We ran r2SCAN on L11 CoPt and found that its average volume per atom is 13.4 Å3/atom. In experiments on CoPt (P4/mmm), the volume is 13.34 Å³/atom (diffraction).
When CsAg2TaSe4 [Ama2] is calculated with r2SCAN+rVV10, the average volume per atom is 30.6 Å3/atom.
We ran r2SCAN on double perovskite Ba2LuNbO6 and found that its average volume per atom is 14.8 Å3/atom.
When LuTe2Tl [R-3m] is calculated with r2SCAN+rVV10, the average volume per atom is 33.2 Å3/atom.